1. PtAl2 (space group Pnnm), on the lattice of PtSi2: OFR2 mean density of states in a window of roughly ±0.2 eV centred on E$_{F}$ 0.386 states/eV per atom
2. scandium niobium boride (ScNb$_{2}$B$_{4}$) (space group Immm): optB88-vdW mean density of states in a window of roughly ±0.2 eV centred on E$_{F}$ 0.236 states/eV per atom
3. In$_{3}$AlSb$_{2}$As$_{2}$ (space group R3m): optB88-vdW mean density of states in a window of roughly ±0.2 eV centred on E$_{F}$ 0.041 states/eV per atom
4. Ti2InN (space group R3m): LAK mean density of states in a window of roughly ±0.2 eV centred on E$_{F}$ 0.526 states/eV per atom, avg. Fermi velocity v$_{F}$ 3.144 10⁵ m/s
5. vanadium molybdenum germanide (VMoGe$_{4}$) (space group C2/m): DFT (LDA) mean density of states in a window of roughly ±0.2 eV centred on E$_{F}$ 0.409 states/eV per atom
6. scandium zirconium titanium phosphide (ScZrTi$_{2}$P$_{2}$) (space group I4mm): DFT-r2SCAN mean density of states in a window of roughly ±0.2 eV centred on E$_{F}$ 0.686 states/eV per atom, free-carrier plasma energy averaged over all directions 3.592 eV, ab-plane unscreened plasma frequency 4.046 eV, c-axis Drude plasma frequency 2.443 eV, direction-averaged resistivity scaling figure of merit (ρ$_{0λ}$) 13.94 10⁻¹⁶ Ω m², resistivity–mean free path product in the basal plane 10.99 10⁻¹⁶ Ω m²
7. MnGaSi (space group I4/mmm), -1% biaxial strain in the (001) plane: DFT-r2SCAN mean density of states in a window of roughly ±0.2 eV centred on E$_{F}$ 0.507 states/eV per atom, strain energy 2.768 meV atom⁻¹, average in-plane stress (σ$_{xx}$ + σ$_{yy}$)/2 (tensile > 0) -3.283 GPa
8. nickel zinc silicide (NiZn$_{2}$Si) (space group I4/mmm), in the unit cell of NiCu$_{2}$Si: LDA (VWN) mean density of states in a window of roughly ±0.2 eV centred on E$_{F}$ 0.350 states/eV per atom, avg. Fermi velocity v$_{F}$ 6.928 10⁵ m/s, largest on-site spin moment 0.000 μ_B
9. Hf$_{2}$BSe (space group P6$_{3}$/mmc), in the unit cell of Hf$_{2}$CSe: DFT-r2SCAN mean density of states in a window of roughly ±0.2 eV centred on E$_{F}$ 0.371 states/eV per atom
10. Ta-Pd-Zn compound Ta$_{3}$Pd$_{2}$Zn (space group P4mm): DFT-r2SCAN mean density of states in a window of roughly ±0.2 eV centred on E$_{F}$ 0.689 states/eV per atom, free-carrier plasma energy averaged over all directions 4.403 eV, ab-plane unscreened plasma frequency 5.044 eV, c-axis Drude plasma frequency 2.697 eV, direction-averaged resistivity scaling figure of merit (ρ$_{0λ}$) 11.47 10⁻¹⁶ Ω m², resistivity–mean free path product in the basal plane 8.702 10⁻¹⁶ Ω m²
11. Y-Cu-Ag compound YCu$_{4}$Ag (space group F-43m), in the unit cell of YPd$_{4}$Ag: DFT-r2SCAN mean density of states in a window of roughly ±0.2 eV centred on E$_{F}$ 0.647 states/eV per atom, free-carrier plasma energy averaged over all directions 4.125 eV, direction-averaged resistivity scaling figure of merit (ρ$_{0λ}$) 13.12 10⁻¹⁶ Ω m²
12. silver telluride (Ag$_{2}$Te) (space group P6$_{3}$/mmc): DFT-PBEsol mean density of states in a window of roughly ±0.2 eV centred on E$_{F}$ 0.315 states/eV per atom
13. Pt-Au-Cu-Sn compound Pt$_{4}$AuCuSn$_{2}$ (space group Amm2): DFT-HSE06 mean density of states in a window of roughly ±0.2 eV centred on E$_{F}$ 0.263 states/eV per atom
14. CrGeN2 (space group P63/mmc): PBEsol+SOC mean density of states in a window of roughly ±0.2 eV centred on E$_{F}$ 0.344 states/eV per atom
15. zirconium tin telluride (ZrSn$_{2}$Te$_{6}$) (space group P-31m): HISS mean density of states in a window of roughly ±0.2 eV centred on E$_{F}$ 0.718 states/eV per atom
16. orthorhombic NiSi (space group Pnma), uniaxially strained by -3% along [001]: BEEF-vdW mean density of states in a window of roughly ±0.2 eV centred on E$_{F}$ 0.255 states/eV per atom, strain energy 3.756 meV atom⁻¹, axial stress under uniaxial loading (tensile positive) -3.293 GPa
17. SbSO (space group I4/mmm): r2SCAN+D3(BJ)-ATM mean density of states in a window of roughly ±0.2 eV centred on E$_{F}$ 0.063 states/eV per atom
18. B1 ZrN, uniaxially strained by +1.5% along [111]: DFT-PBEsol mean density of states in a window of roughly ±0.2 eV centred on E$_{F}$ 0.327 states/eV per atom, avg. Fermi velocity v$_{F}$ 10.13 10⁵ m/s, free-carrier plasma energy averaged over all directions 8.782 eV, ab-plane unscreened plasma frequency 8.780 eV, c-axis Drude plasma frequency 8.786 eV, direction-averaged resistivity scaling figure of merit (ρ$_{0λ}$) 6.711 10⁻¹⁶ Ω m² [lab value: ZrN (Fm-3m): plasma energy = 8.08 eV (film, Drude-Lorentz fit to a published dielectric function), plasma energy = 8.07 eV (film, 295 K, Drude-Lorentz fit to published optical spectra), plasma energy = 7.66 eV (film, 295 K, Drude-Lorentz fit to published optical spectra)]
19. SrPtSb (space group P63/mmc): DFT (LDA) mean density of states in a window of roughly ±0.2 eV centred on E$_{F}$ 0.753 states/eV per atom
20. In2Al2N3Sb (space group Cm): DFT-r2SCAN mean density of states in a window of roughly ±0.2 eV centred on E$_{F}$ 0.164 states/eV per atom
21. Hf2TiC3 (space group I4/mmm): r2SCAN+rVV10 mean density of states in a window of roughly ±0.2 eV centred on E$_{F}$ 0.122 states/eV per atom
22. lanthanum tin oxide (La$_{3}$SnO) (space group Pm-3m): AM05 mean density of states in a window of roughly ±0.2 eV centred on E$_{F}$ 0.863 states/eV per atom
23. scandium tantalum phosphide (ScTaP$_{2}$) (space group R-3m): optB88-vdW mean density of states in a window of roughly ±0.2 eV centred on E$_{F}$ 0.383 states/eV per atom, avg. Fermi velocity v$_{F}$ 5.139 10⁵ m/s
24. W-Cu-Ni compound WCu$_{2}$Ni (space group I4/mmm): DFT-HSE06 mean density of states in a window of roughly ±0.2 eV centred on E$_{F}$ 0.431 states/eV per atom, avg. Fermi velocity v$_{F}$ 3.682 10⁵ m/s